Simulation summary

Task: estimate the PBE result for Cd3Li (Pm-3m).
Answer: bulk modulus 46 GPa

Task: estimate the PBEsol result for CdAs2O6 (P-31m).
Answer: bulk modulus 145 GPa

Task: estimate the SevenNet-l3i5 (machine-learned potential) result for PbTiBa2O6 (Amm2).
Answer: bulk modulus 90 GPa

Q: What does rigid-ion Morse (force field) give for Zr2SrBaO6 (I-42m)?
A: The bulk modulus is 158 GPa.

Q: What does r2SCAN give for half-Heusler FeTiTe?
A: The bulk modulus is 158 GPa.

Q: What does PET-OMat-S (machine-learned potential) give for InSbNAs (P3m1)?
A: The bulk modulus is 60 GPa.

Q: What does GFN1-xTB (tight binding) give for AgBr (F-43m)?
A: The bulk modulus is 38 GPa.
Measurements on AgBr (rock salt, Fm-3m) find a bulk modulus of 40.5 GPa (single crystal, 300 K, adiabatic, from single-crystal elastic constants, ultrasonic pulse).

Task: estimate the PET-OMat-S (machine-learned potential) result for TiCoCuAl (P4mm).
Answer: bulk modulus 137 GPa

Q: What does Stillinger-Weber (force field) give for Hg2CdTe3 (Imm2)?
A: The bulk modulus is 42 GPa.

Q: What does SevenNet-0 (machine-learned potential) give for GeS (Fm-3m) (on the lattice of GeSe)?
A: The bulk modulus is 34 GPa.
Experimentally, unstrained GeS (alpha-SnS type, Pnma) has a bulk modulus of 40.7 GPa.

Task: estimate the PBEsol result for InGa3Al2P6 (P3m1).
Answer: bulk modulus 81 GPa

Q: What does LDA give for BN (P-6m2)?
A: The bulk modulus is 154 GPa.
In experiments on BN (zinc blende, F-43m), the bulk modulus is 395 GPa (single crystal, 295 K, x-ray diffraction in diamond anvil cell).

Task: estimate the PET-MAD-S 1.6 (machine-learned potential) result for GaSc3N4 (I4/mmm).
Answer: bulk modulus 200 GPa

Q: What does MACE-MPA-0 (machine-learned potential) give for SnHfSi2O8 (Pm)?
A: The bulk modulus is 223 GPa.

Task: estimate the PET-OMat-S (machine-learned potential) result for CoCu2Al3 (P4/mmm).
Answer: bulk modulus 133 GPa

Q: What does MACE-MPA-0 (machine-learned potential) give for Cd3PAs (Cmme)?
A: The bulk modulus is 49 GPa.

Q: What does PET-MAD-S 1.6 (machine-learned potential) give for Na2Ba2CS (P-6m2)?
A: The bulk modulus is 34 GPa.

Task: estimate the GFN1-xTB (tight binding) result for In3PAs2 (P3m1).
Answer: bulk modulus 58 GPa

Task: estimate the EAM (force field) result for CoPtFe2 (Pmmm).
Answer: bulk modulus 170 GPa

Q: What does PET-OMat-S (machine-learned potential) give for WSnO5 (Pm)?
A: The bulk modulus is 119 GPa.

Q: What does SevenNet-0 (machine-learned potential) give for Pt2GeSi (P21/m)?
A: The bulk modulus is 119 GPa.

Q: What does PBEsol give for NbN (I41md)?
A: The bulk modulus is 339 GPa.
In experiments on NbN (hexagonal epsilon-NbN, P63/mmc), the bulk modulus is 373.3 GPa (ceramic, 300 K, ultrasonic interferometry).

Task: estimate the CHGNet 0.3.0 (machine-learned potential) result for YBaCuMnO5 (P4mm).
Answer: bulk modulus 103 GPa

Q: What does rev-vdW-DF2 give for ZnMgCl4 (P-4m2)?
A: The bulk modulus is 18 GPa.

Q: What does PET-OMAD-S (machine-learned potential) give for Ga6PSb5 (Cm)?
A: The bulk modulus is 52 GPa.

Task: estimate the MACE-MPA-0 (machine-learned potential) result for ZnCdCa2O4 (Cm).
Answer: bulk modulus 84 GPa

Task: estimate the PBE result for LuYO3 (P3m1).
Answer: bulk modulus 149 GPa

Task: estimate the revPBE+D3(BJ) result for Ga3PAsSb (Imm2).
Answer: bulk modulus 70 GPa

Q: What does PET-OMAD-S (machine-learned potential) give for Ta2WMoP4 (Pmm2)?
A: The bulk modulus is 213 GPa.

Task: estimate the BLYP result for AuCu3-type Ga3Lu.
Answer: bulk modulus 52 GPa

Q: What does LDA give for Tl2SeBr6 (Fm-3m)?
A: The bulk modulus is 28 GPa.

Task: estimate the PET-OMat-S (machine-learned potential) result for AlIn2N3 (P-3m1).
Answer: bulk modulus 178 GPa